DFT results

[BEEF-vdW] 3R-NbSe2 in No. 160, ε_biax = -0.5% in the (0001) plane: volume = 23.3 Å³/atom [measured: unstrained NbSe2 (R3m): volume = 21.62 Å³/atom (diffraction)]
[r2SCAN] ordered ScAl0.75In0.25O3 in No. 2: volume = 10.0 Å³/atom